DFT results

crystal; space group; system; theory; remark; result; experiment
HfFeNiSi2; I-4m2; -; MACE-MPA-0 (machine-learned potential); without LO-TO splitting; highest zone-center phonon 463 cm⁻¹; -
InGaZnO4; R3m; -1.5% uniaxial strain along [11-20]; PET-OMat-S (machine-learned potential); -; volume 12.1 Å³ per atom; -
B2 RuZr; Pm-3m; -; r2SCAN-L; -; volume 17.5 Å³ per atom; volume = 17.16 Å³/atom (diffraction)
beta-Mg2V2O7; -; +1.6% uniaxial strain along [100], other dimensions held; r2SCAN meta-GGA; -; static dielectric constant 12.2; unstrained Mg2V2O7 (P-1): static permittivity = 10.5 (polycrystal, microwave dielectric measurement)
SnInBiSe; P3m1; -; optB86b-vdW; -; volume 33.2 Å³ per atom; -
IrGaS; Pmn2_1; -; rVV10; -; computed band gap 0.70 eV; -
Mg2SnSiP4; I-4; -; r2SCAN meta-GGA; -; "density 2.905 g/cm³; mean distance to the nearest neighbour 2.358 Å; lattice constant a 5.792 Å; lattice constant c 10.88 Å; mean distance from Si to its 4 nearest neighbours 2.253 Å; mean distance from Sn to its 4 nearest neighbours 2.516 Å"; -
CsTl2I3; P-3m1; -; DFT (PBEsol); -; electron effective mass 0.38 electron masses; -
MnFe2Ga; Fm-3m; -; SevenNet-l3i5 (machine-learned potential); not the ground state; lowest optical phonon at the zone centre (negative if imaginary) 78.03 cm⁻¹; -
BaMnFeP2; I-4m2; -; r2SCAN+rVV10; doubtful; spin polarisation near the Fermi level 11.06 %; -
MgPbSe2; P-3m1; -; PET-OMAD-S (machine-learned potential); -; "shear modulus (Hill average) 28.52 GPa; Young's modulus (Hill average) 72.85 GPa; elastic constant C11 84.21 GPa; elastic constant C12 35.92 GPa; elastic constant C13 34.29 GPa; elastic constant C33 116.8 GPa"; -
SrLa2Se2F4; I4/mmm; -; SevenNet-0+D3(BJ) (machine-learned potential); -; lowest optical phonon at the zone centre (negative if imaginary) 48.77 cm⁻¹; -